Computed values

DD-RSH-CAM predicts that Ti(CO3)2 (space group Pa-3) has a theoretical band gap of 5.8 eV.

r²SCAN+rVV10 gives PdTi5 (space group Cmmm, No. 65) a particle elongation (Gibbs–Wulff construction) of 1.04, a flatness of the minimum-surface-energy crystal shape of 1, an area fraction of the dominant facet family in the Wulff shape of 26 %, an area-weighted mean surface energy from the Wulff construction of 2.194 J m⁻², a 5 nm particle formation energy of 0.099 eV atom⁻¹ and an equilibrium morphology sphericity of 0.97.

HSE06+D3 predicts that In3AsSe6 (space group Cm) has a theoretical minimum direct energy gap of 1.23 eV, a theoretical band gap including spin-orbit coupling of 0.70 eV, a D_calc of 6.27 g/cm^3 and an energy above the lowest-energy combination of other phases of -6 meV atom⁻¹.

r²SCAN gives SnMgK2Te4 (space group I-42m, No. 121) a D_calc of 4.35 g/cm^3, an energy above the lowest-energy combination of other phases of -20 meV atom⁻¹ and a cohesion energy of 2.89 eV atom⁻¹.

r²SCAN predicts that Mg7Ag24CaF48 (space group P-1, No. 2) has a heat of formation of -2.0 eV atom⁻¹.

G0W0 with spin-orbit coupling gives scheelite SrWO4 (space group I41/a) a theoretical band gap of 7.0 eV.

r²SCAN predicts that the (103) surface of chalcopyrite SnCdAs2 (space group I-42d, No. 122) has a γ_surf of 0.6 J m⁻².

r²SCAN+rVV10 predicts that the (331) surface of AgRuSc2 (space group Fm-3m, No. 225) has a γ_surf of 1.8 J m⁻².

r²SCAN predicts that the (211) surface of Si3P4 (space group I-42m, No. 121) (remark: may be polar) has a γ_surf of 0.9 J m⁻².

r²SCAN predicts that InSc (space group I41/amd, No. 141) has a magnetization M of 0.0 μB/atom.

r²SCAN predicts that the (116) surface of V3Mn2Ru (space group P4/mmm) has a γ_surf of 2.6 J m⁻².

r²SCAN+U gives Ruddlesden-Popper Fe2Sr3O6 a magnetization M of 0.0 μB/atom.

r²SCAN gives Pd6Mg5Sc (space group P2/m, No. 10) a modulus of elasticity in shear of 25 GPa and an elastic modulus of 70 GPa.

r²SCAN gives HgCd3Te4 (space group I-42m) a volume of 35 Å3/atom.

r²SCAN predicts that a dilute Au solute in Hf5N2 (space group C2/c) has a solution energy of Au of 1.39 eV, a heat of solution of gold at its solubility limit of 2.79 eV and a volume change per Au solute atom of -1.9 Å^3.

HSE06 gives zinc-blende GeSi (space group F-43m) a theoretical minimum direct energy gap of 2.62 eV.

r²SCAN predicts that the (11-20) surface of AlMg2Tm3 (space group P-3m1, No. 164) has a work function Φ of 3.8 eV.

r²SCAN gives Mg3HgO4 (space group Pmn21) a D_calc of 5.36 g/cm^3, an energy above the lowest-energy combination of other phases of 128 meV atom⁻¹ and a cohesion energy of 4.32 eV atom⁻¹.

HSE06 gives Rb3Se5 (space group P1) a theoretical band gap of 1.6 eV.

r²SCAN predicts that InPt2Ca3 (space group Fd-3m, No. 227) has a K_0 of 62 GPa.

r²SCAN predicts that the (101) surface of Ti3Zr12AuPb16O48 (space group P1, No. 1) has a γ_surf of 0.9 J m⁻².

r²SCAN+rVV10 gives PtLa3I3 (space group I4132, No. 214) a D_calc of 6.56 g/cm^3, an energy above the lowest-energy combination of other phases of -22 meV atom⁻¹, a cohesion energy of 4.81 eV atom⁻¹ and a total density of states (TDOS) at E_F of 0.71 per eV per atom.

HSE06 predicts that MnBa2Ge2O7 (space group P-421m, No. 113) has a maximum local moment m_max of 4.08 Bohr magnetons, a magnetic polarization J of 0.00 T and an E(lowest non-FM order) − E(FM) of -2 meV per magnetic atom.

DD-r²SCANH with spin-orbit coupling gives ScSb3Te6 (space group R-3m, No. 166) an E_g^dir − E_g (DD-r2SCANH) of 0.08 eV.

r²SCAN predicts that Mn4BaRbAs4 (space group P4/mmm, No. 123) has a lowest energy change on exchanging the positions of two dissimilar atoms of -0.11 eV.

the study of a molecule's splitting in DFT (r²SCAN, on a path from the gas that only a learned potential relaxed) predicts that the (001) surface of ZnNi5Fe4 (space group Pmmm, No. 47) (remark: on the Ni side of (001)) has a r2SCAN E_act for surface dissociation of H2S (gas-phase initial state) of 0.00 eV.

r²SCAN+rVV10 predicts that Au2Sb3 (space group R-3m, No. 166) has a K_0 of 76 GPa.

r²SCAN gives a neutral O vacancy in PbPd2O4 (space group I41/a) (O-rich) an E_f of 2.2 eV.

an independent-particle absorption spectrum (r²SCAN+U, shifted to HSE06's gap) gives pyrophanite (TiMnO3) (gap: HSE06, wavelength: 589, thickness: 500) a theoretical energy of the absorption threshold above the fundamental gap of 0.06 eV, an index of refraction at 589 nm of 2.35 and a birefringence Δn at 589 nm of 0.125. As measured, it has a refractive index of 2.48 (at 589 nm, in the basal plane) and a size of the birefringence of 0.27 (pyrophanite, at 589 nm).

LDA gives AlAg5Mg2 (space group Pbam, No. 55) a heat of formation of -0.2 eV atom⁻¹.

r²SCAN predicts that the (21-31) surface of Ga4Nb5 (space group P63/mcm, No. 193) has a γ_surf of 2.3 J m⁻².

r²SCAN+rVV10 gives rock-salt LaS (ISPIN = 1) a D_calc of 5.63 g/cm^3, a cohesion energy of 6.12 eV atom⁻¹ and a total density of states (TDOS) at E_F of 0.574 per eV per atom. Measurements on LaS (Fm-3m) find a density of 5.61 g/cm³ (x-ray) and a cohesive energy of 281.16 kcal/mol, or 6.0961 eV per atom.